DFT results

[r²SCAN+rVV10] MoTaSnSe6 (No. 156): formation energy from the elements = -0.54 eV atom⁻¹
[PBEsol+D3(BJ)] barium trisulfide (BaS3) (No. 41), +2.4% uniaxial strain along [010], other dimensions held: calculated minimum vertical band gap = 0.986 eV [experiment: BaS3 (P-421m): optical gap 2.6 eV (give or take 0.1, at room temperature, from a Tauc plot of transmittance, on a polycrystalline film)]
[mBJ] mercury sulfide (HgS) (No. 136): calculated minimum vertical band gap = 0.760 eV [experiment: HgS (red, P3121): band gap 2.07 eV]
[DFT-PBEsol] CdBe7S5Se3 (No. 156): calculated minimum vertical band gap = 1.943 eV
[MACE-MPA-0 (machine-learned potential)] In3AuSb4 (No. 121): C44 = 23.09 GPa, VRH Poisson's ratio = 0.340, longitudinal wave velocity of the polycrystalline aggregate = 3.132 km/s, v_t (polycrystal) = 1.540 km/s, Debye temperature from elastic wave velocities = 158.2 K
[DFT-PBEsol] ZrIr2Cu (No. 123): incompressibility = 242 GPa
[DFT-r2SCAN] SrLa2Cu (No. 99): volume = 33.2 Å³ per atom
[DFT-HSE06] YCuIn (P63/mmc): incompressibility = 71 GPa